First-principles data

Within HSE06+D3(BJ), Hf₂Ti₂SSe₇ [P3m1] is found to have a calculated bandgap energy of 0.25 eV.

Cu2CdSiSe4 [Pmn21] (+2% uniaxial strain along [100]) was studied in DFT-PBEsol, where its calculated bandgap energy equals 0.36 eV.

GaAl₃As₃Sb [P3m1] (+2.4% biaxial strain in the (0001) plane) was studied in B1WC, where its calculated bandgap energy equals 0.83 eV.

La₃AlO [Pm3̄m] (on the lattice of La3SnO) was studied in DFT-PBEsol, where its calculated bandgap energy equals 0.00 eV.

Within DFT-r2SCAN, Li₁₀N₃Br [P6̄m2] (+1% biaxial strain in the (0001) plane) is found to have a calculated bandgap energy of 1.93 eV.

Experiment gives WS2 (P63/mmc) a band gap of 1.4 eV (layered van der Waals crystal, 300 K, ionic liquid-gated ambipolar transistor transfer curves). tungstenite (WS₂) [P6₃/mmc] was studied in optB88-vdW, where its calculated bandgap energy equals 1.04 eV.

Within CAM-B3LYP, Cs₅CuSb₂ [R3̄m] is found to have a calculated bandgap energy of 3.82 eV.

Within B3PW91, Li₂Pb₂Se₃ [C2/m] is found to have a calculated bandgap energy of 1.65 eV.

VPd₂ [Immm] (-2.4% uniaxial strain along [001], other dimensions held) was studied in HSE12s, where its calculated bandgap energy equals 0.00 eV.

SrCdO₂ [P4/mmm] was studied in DFT-PBEsol, where its calculated bandgap energy equals 0.00 eV.

Sn₂PtS₆ [P3̄1m] was studied in DD-RSH-CAM, where its calculated bandgap energy equals 2.55 eV.

Within r²SCANh, Mg₂CdO₃ [P4₂/mmc] (on the lattice of Mg2ZnO3) is found to have a calculated bandgap energy of 2.53 eV.

Experiment gives GaTe0.5Se0.5 (alloy, monoclinic, C2/m) a band gap of 1.8 eV (nanostructure, photoluminescence). Within DFT-HSE06, Ga2TeSe [R-3m] (+4.5% shear strain between [11-20] and [1-100]) is found to have a calculated bandgap energy of 0.00 eV.

Cu2GeTe3 [Imm2] was studied in HISS, where its calculated bandgap energy equals 0.00 eV.

CaSnTe2 [P4/mmm] was studied in ωB97X, where its calculated bandgap energy equals 4.07 eV.

Within DFT-HSE06, Ba₂AuCu [R3m] (+2.4% uniaxial strain along [1-100]) is found to have a calculated bandgap energy of 0.00 eV.

In experiments on unstrained Bi2Se3 (tetradymite, R-3m), the band gap is 0.27 eV (298 K). Within r²SCANh+SOC, Bi2Se3 [P21/m] (-4.5% biaxial strain in the (100) plane, other dimensions held) is found to have a calculated bandgap energy of 0.78 eV.

B5N4As [I-4] (on the lattice of B5N4P) was studied in HSE12s, where its calculated bandgap energy equals 4.26 eV.

Measurements on HZnOF (Pna21) find an optical gap of 3.6 eV (298 K, direct transition assumed in Tauc analysis, UV-Vis Tauc plot). Within DFT-r2SCAN, HZnOF [Pnma] is found to have a calculated bandgap energy of 3.40 eV.

LaInGaAl₂ [Cmcm] was studied in HSE12s, where its calculated bandgap energy equals 0.00 eV.

Zr4Ga3Si5 [Cm] was studied in DFT-r2SCAN, where its calculated bandgap energy equals 0.00 eV.

Within vdW-DF3-opt1, ScAlN₂ [P4/mmm] (at 3 GPa) is found to have a calculated bandgap energy of 0.65 eV.

When GeO2 (amorphous) is measured, the optical gap is 5.63 eV. GeO₂ [I4₁/amd] was studied in DFT-r2SCAN, where its calculated bandgap energy equals 3.18 eV.

TlScF₆ [R3̄] was studied in WC, where its calculated bandgap energy equals 4.22 eV.

AuCuF₆ [R3̄] (+1.5% shear strain between [0001] and [11-20]) was studied in HLE17, where its calculated bandgap energy equals 0.17 eV.

half-Heusler HfCoBi [F4̄3m] was studied in DFT-HSE06, where its calculated bandgap energy equals 1.22 eV.

Ba₂TlInSb₂ [Cm] was studied in DFT-HSE06, where its calculated bandgap energy equals 0.72 eV.

Within DFT-HSE06, NiAs-type SnCu (+2.4% biaxial strain in the (10-10) plane, other dimensions held) is found to have a calculated bandgap energy of 0.00 eV.

In experiments on unstrained NiTi (martensite, P21/m), the band gap is 0 eV (metallic, no gap). NiTi [P21/m] (+3.6% shear strain between [100] and [010]) was studied in DFT-PBEsol (remark: doubtful: it relaxed to a cell whose proportions differ from the given one's by over 8%), where its calculated bandgap energy equals 0.00 eV.

Within PBE0, K2BaCdBiSb [I212121] is found to have a calculated bandgap energy of 1.26 eV.

Within DFT-HSE06, InGaAl₂Sb₄ [Amm2] is found to have a calculated bandgap energy of 0.79 eV.

ZrNiSi [P6₃mc] was studied in PBEsol+DMFT, where its calculated bandgap energy equals 0.00 eV.